Ca(IO3)2·H2O (P21/c): calculated and measured properties

Formation energy
- calculated, r2SCAN0: -1.045 eV/atom
- calculated, r2SCAN meta-GGA: -1.099 eV/atom
- lab: -309.1 kcal/mol for Ca(IO3)2(H2O)1, or -1.117 eV/atom (formation enthalpy, 298 K)

Volume
- calculated, r2SCAN meta-GGA: 13.26 Å³/atom
- calculated, r2SCAN0: 13.08 Å³/atom
- lab: 13.27 Å³/atom (diffraction)

Density
- calculated, r2SCAN0: 4.32 g/cm³
- calculated, r2SCAN meta-GGA: 4.26 g/cm³
- lab: 4.267 g/cm³ (brüggenite, calculated from X-ray cell)
- lab: 4.24 g/cm³ (brüggenite, single crystal, measured specific gravity)
- lab: 4.25 g/cm³